First-principles data

HSE06 predicts that CuGaSeTe (I212121) has a formation energy from the elements of -0.51 eV per atom.

r²SCAN predicts that LaTaGe (P4/nmm) has a ρ(300 K) of 47.5 uOhm cm.

Experimentally, GaTe (C2/m) has a volume of 29.94 Å³/atom (diffraction). rVV10 predicts that rock-salt GaTe (Fm-3m) has a mean atomic volume of 27.1 Å³/atom.

GGA-PBEsol gives Rb2CaCdF6 (Fm-3m) a minimum optical phonon frequency ω_min at the Γ point (imaginary modes negative) of -58.78 cm^-1, an average electronic part of the relative permittivity of 2.300, a directionally averaged long-wavelength refractive index of 1.517 and a linear birefringence (e-ray index minus o-ray index) of 0.000.

BEEF-vdW gives Sc4Sb3Se (Pm-3m) a compression modulus of 65 GPa.

r2SCAN+SOC gives Ti3WPd2 (Cmmm) (pressure: 1.5 GPa) a mean atomic volume of 15.5 Å³/atom.

HSE06+D3(BJ) gives Hg2Te2Se3S (Cm) ((001)-plane biaxial strain: -0.75%) a calculated lowest direct bandgap of 1.076 eV, a strain energy per atom of 1.125 meV atom⁻¹ and an average in-plane normal stress (+ tensile, − compressive) of -0.974 GPa.

GGA-PBEsol gives Au5Se (P-62m) a minimum optical phonon frequency ω_min at the Γ point (imaginary modes negative) of -59.94 cm^-1.

r2SCAN+rVV10 gives TaNi (P4/mmm) (on the lattice of TaPd) a total magnetic moment per atom of 0.14 μB per atom.

GGA-PBEsol gives CsRbH2I4 (I422) a mean atomic volume of 38.8 Å³/atom.

HISS predicts that VPd7 (I4/mmm) (+2% uniaxial strain along [110]) has a density of electronic states g(E) within roughly 0.2 eV on either side of the Fermi level of 0.392 states/eV per atom, a strain energy per atom of 3.493 meV atom⁻¹ and a uniaxial stress σ (positive in tension) of 3.402 GPa.

GGA-PBEsol predicts that Na2TlBiI6 (R3) has an average electronic part of the relative permittivity of 5.264 and a directionally averaged long-wavelength refractive index of 2.294.

When CuAlSe2 (I-42d) is measured, the volume is 21.54 Å³/atom (diffraction). r²SCAN predicts that chalcopyrite CuAlSe2 has a mean atomic volume of 21.6 Å³/atom.

r2SCAN+SOC predicts that Rh5PtAu2Zn4 (I4/mmm) has a formation energy from the elements of -0.23 eV per atom.

SOGGA gives Ga6As5N (P31m) a formation energy from the elements of -0.26 eV per atom.

GGA-PBEsol gives Cs2SrF4 (I4/mmm) ((001)-plane biaxial strain: +1%) a mean atomic volume of 23.8 Å³/atom.

r²SCAN gives Ti2TaNbCu8 (C2/m) ((010)-plane biaxial strain: -1%) a mean atomic volume of 13.0 Å³/atom.

r2SCAN+SOC predicts that HfTa3In8 (I4/mmm) has a mean atomic volume of 21.8 Å³/atom.

GGA-PBEsol predicts that BaMn2PAs (I4mm) has a density of electronic states g(E) within roughly 0.2 eV on either side of the Fermi level of 0.629 states/eV per atom, a spin polarisation of the electronic states near the Fermi level of -26.36 %, a G_VRH of 48.41 GPa, an aggregate Young's modulus Y (VRH) of 122.7 GPa, an elastic tensor component C11 of 141.3 GPa and an elastic tensor component C12 of 69.51 GPa.

r²SCAN predicts that ZrTaFeAl3 (R3m) has a minimum optical phonon frequency ω_min at the Γ point (imaginary modes negative) of 115.1 cm^-1.

r²SCAN predicts that Ni2CuIn (I4/mmm) (remark: without LO-TO splitting) has a highest-frequency Γ mode without LO–TO splitting of 249 cm^-1.

DD-RSH-CAM gives HgBe5S3Se3 (P3m1) a calculated lowest direct bandgap of 2.771 eV.

HSEsol predicts that Ga4B2N4AsP (Cm) has a calculated band gap of 1.81 eV.

GGA-PBEsol gives AuCu (I41/amd) a density of electronic states g(E) within roughly 0.2 eV on either side of the Fermi level of 0.286 states/eV per atom and a ⟨vF⟩ of 11.17 10⁵ m/s.

When unstrained GdScO3 (Pnma) is measured, the highest zone-centre phonon is 669 cm⁻¹ (single crystal, polarized Raman scattering at room temperature). rigid-ion Morse (force field) gives perovskite GdScO3 (under uniaxial strain of -3% in the [001] direction, other dimensions fixed) (remark: without LO-TO splitting) a highest-frequency Γ mode without LO–TO splitting of 768 cm^-1.

PET-MAD-S 1.6 (machine-learned potential) predicts that Sr4N2HCl (R-3m) has a formation energy from the elements of -1.24 eV per atom.

HSE06 predicts that Ga3AlN2SbP (Cm) has a calculated band gap of 0.00 eV.

r²SCAN gives TaZr2W3C3 (P3m1) a formation energy from the elements of -0.39 eV per atom.

GGA-PBEsol gives SrPbFeNbO6 (F-43m) (remark: not the ground state) a formation energy from the elements of -2.16 eV per atom.

HSE06 predicts that FrAu2CuSe2 (C2/m) (under uniaxial strain of +2% in the [010] direction, other dimensions fixed) has a calculated band gap of 2.21 eV.

HSE12 gives Cu3Ga (I4/mmm) (remark: without LO-TO splitting) a highest-frequency Γ mode without LO–TO splitting of 218 cm^-1.

r²SCAN predicts that TiAgAl2 (P4/mmm) has a density of electronic states g(E) within roughly 0.2 eV on either side of the Fermi level of 0.495 states/eV per atom, a ⟨vF⟩ of 4.225 10⁵ m/s, a G_VRH of 55.10 GPa, an aggregate Young's modulus Y (VRH) of 142.8 GPa, an elastic tensor component C11 of 206.9 GPa and an elastic tensor component C12 of 49.15 GPa.